First-principles data

Crystal & Space group & Case & Theory & Remark & Result & experiment \\
\hline
monoclinic ZnMg$_{2}$I$_{6}$ & No. 12 & - & rVV10 & - & lowest ω$_{opt}$(Γ) (< 0 if imaginary) 36.86 cm-1 & - \\
NbNiCu2 & P4mm & - & HISS & - & atomic volume 13 Å³ per atom & - \\
monoclinic Ge$_{3}$C & No. 12 & - & r2SCAN & - & formation energy 0.4 eV per atom & - \\
tetragonal WK$_{2}$O$_{4}$ & No. 121 & - & MACE-MPA-0 (machine-learned potential) & - & bulk modulus 21 GPa & - \\
trigonal Mg$_{3}$Cd$_{3}$Se$_{5}$Te & No. 156 & - & HSE06 & - & atomic volume 29 Å³ per atom & - \\
hexagonal ZnTi$_{2}$ & No. 194 & in the Ti$_{2}$Al lattice & r2SCAN+D3(BJ) & doubtful: the cells may be in different spin or electronic states, so their differences needn't come from the stated change & magnetic moment per atom 0.7 μB per atom & - \\
AlPtS2 & R-3m & - & PET-OMAD-S (machine-learned potential) & - & atomic volume 18 Å³ per atom & - \\
orthorhombic SnCa$_{2}$O$_{4}$ & No. 62 & - & r2SCAN & - & calculated minimum vertical band gap 3.061 eV & SnCa2O4 (Pbam): band gap 5.05 eV \\
monoclinic Mg$_{4}$Sr$_{4}$Si$_{3}$Ge & No. 6 & - & r2SCAN & - & formation energy -0.5 eV per atom & - \\
tetragonal ZnPdYGe$_{2}$ & No. 119 & - & HSE06 & - & DOS within ~0.2 eV of E$_{F}$ 0.168 states/eV per atom & - \\
hexagonal ZnCuAs & No. 186 & - & r2SCAN & - & a-axis lattice constant 4.145 Å; unit-cell parameter c 7.151 Å; ρ 6.364 g/cm^3; mean nearest-neighbour (NN) spacing 2.417 Å; shortest As nearest-neighbour distance 2.411 Å; longest As–X distance (X = first-shell neighbor) 2.653 Å & - \\
rhombohedral MoHfS$_{4}$ & No. 160 & - & MS0 & doubtful: it includes the strain energy of another functional's geometry & formation energy -1.1 eV per atom & - \\
orthorhombic LaGe & No. 62 & in the ZrGe lattice & LDA & - & DOS within ~0.2 eV of E$_{F}$ 0.789 states/eV per atom & - \\
monoclinic Ba$_{5}$N$_{2}$S$_{2}$ & No. 12 & - & mBEEF & - & formation energy -1.3 eV per atom & - \\
L12 Pd$_{3}$Ti & No. 221 & - & r2SCAN & - & DOS within ~0.2 eV of E$_{F}$ 0.509 states/eV per atom; average Fermi velocity 2.244 10⁵ m/s & - \\
orthorhombic TaP & No. 62 & - & HISS & without LO-TO splitting & ω$_{max}$(Γ) 416 cm-1 & TaP (I41md): highest zone-centre phonon 411 cm⁻¹ (single crystal, Raman at room temperature) \\